Calculated properties

[r²SCAN+D4] Ta6TeSe2 [C2/m, No. 12]: shear modulus G = 33 GPa, modulus of elasticity = 85 GPa
[HSE06 hybrid DFT] Zn2BeO3 [Cmc2_1, No. 36]: HSE06 bulk modulus = 168 GPa, modulus of rigidity from HSE06 = 73 GPa, Young's modulus calculated with HSE06 = 190 GPa
[r2SCAN meta-GGA] scheelite-type zirconium silicate: cell volume per atom = 9.8 Å^3/atom; vs expt.: volume 10.09 Å³/atom (diffraction)
[r2SCAN meta-GGA] HfZrZn2 [Fm-3m]: calculated band gap E_g = 0.00 eV
[r²SCAN+rVV10] AuCu3-type YSn3 [Pm-3m, No. 221]: density ρ = 7.24 g/cc, energy relative to the most stable decomposition products = 69 meV per atom, cohesive energy per atom = 4.14 eV/atom, density of states at the Fermi level = 0.60 per eV per atom
[RPBE] Ba2As [I4/mmm, No. 139], (110) facet: E_ad of H using RPBE = -0.42 eV, adsorption energy of CH3 calculated with the RPBE functional = 0.70 eV, RPBE adsorption energy of H relative to that of CH3 = -1.12 eV
[r2SCAN meta-GGA] CaLu2ZrN4 [Fmm2, No. 42]: net spin moment = 0.00 μ_B/atom
[r²SCANh] Ca2BiO2(AsO4) [Cmc2_1, No. 36]: cell volume per atom = 14.6 Å^3/atom; vs expt.: volume 14.75 Å³/atom (diffraction)